First-principles data

compound; symmetry; case; functional; V/N [Å3/atom]; experiment
lithium iodide (LiI); No. 186; (0001) biaxial strain, ε = -1.2%; GGA-PBE; 32.9; unstrained LiI (Fm-3m): volume 27.00 Å³/atom (diffraction)
TaNbCo4; R-3m; -2% uniaxial strain along [1-100]; PET-OMat-S (machine-learned potential); 12.5; -
Ga2In3As5; No. 119; (100) biaxial strain, ε = -1%; optB88-vdW; 27.3; -
silver indium selenide (AgInSe2); No. 140; -; RPBE; 26.0; AgInSe2 (I-42d): volume 27.00 Å³/atom (diffraction)